Calculated properties

monoclinic lithium manganese(III) oxide (C2/m)
functional: r2SCAN+U
largest atomic moment: 3.30 μB
magnetisation: 0.00 T
lead of parallel spins over the best other order: -58 meV per magnetic atom
measured: LiMnO2 (Pmmn): ordered moment = 3.69 μB (for Mn, at 11 K, by neutron diffraction, on a powder)

KNa₂BP₂ (Pnnm)
functional: r2SCAN+rVV10
net moment: 0.00 μB/atom

Sr₂ZnWN₄ (I4̄), wavelength: 1064
functional: crystal optics for second-harmonic generation (r2SCAN's bands, shifted to HSE06's gap)
birefringence at 1064 nm: 0.110
shortest phase-matched harmonic: 491 nm

Li5Hg2Bi (P4/mmm)
functional: r2SCAN+rVV10
share of sunlight that a flat surface absorbs: 39 %
plasmonic quality −ε1/ε2 at 555 nm: 0.32
reflectance at 555 nm: 54 %
transmittance of daylight through a film 10 nm thick: 32 %
contrast of the reflectance between polarisations at 555 nm: 6 points
ratio of the second-greatest to the greatest of the three principal plasma energies: 1

MgZnTe₂ (I4̄2d)
functional: r2SCAN+rVV10
density: 4.66 g/cm³
energy above competing phases: 16 meV/atom
cohesive energy: 2.89 eV/atom

Ag3AuI4 (Pm-3m)
functional: r2SCAN+rVV10
net moment: 0.00 μB/atom

Nb₃Ru (Fm3̄m)
functional: r2SCAN meta-GGA
resistivity at 300 K of a square wire 8 nm wide in r2SCAN: 24.1 μΩ cm

Cs₂HgO (R3m)
functional: r2SCAN+rVV10
energy of formation: -0.85 eV/atom

Pb₂GeS₄ (C2/c)
functional: r2SCAN+rVV10
density-of-states mass of the electrons: 1.79 mₑ
electron mass in the lightest direction: 0.55 mₑ
electron mass in the heaviest direction: 2.10 mₑ
electrons' distance to the next band at their edge: 0.93 eV
density-of-states mass of the holes: 1.73 mₑ
hole mass in the lightest direction: 0.20 mₑ

tantalum dihydride (P6₃mc)
functional: r2SCAN meta-GGA
energy of formation: -0.13 eV/atom

GaI₃Cl₆ (R3̄)
functional: rev-vdW-DF2
density: 3.66 g/cm³
energy above competing phases: 55 meV/atom

BaLa₂ZnS₅ (I4/mcm)
functional: HSE06 hybrid DFT
calculated band gap: 2.33 eV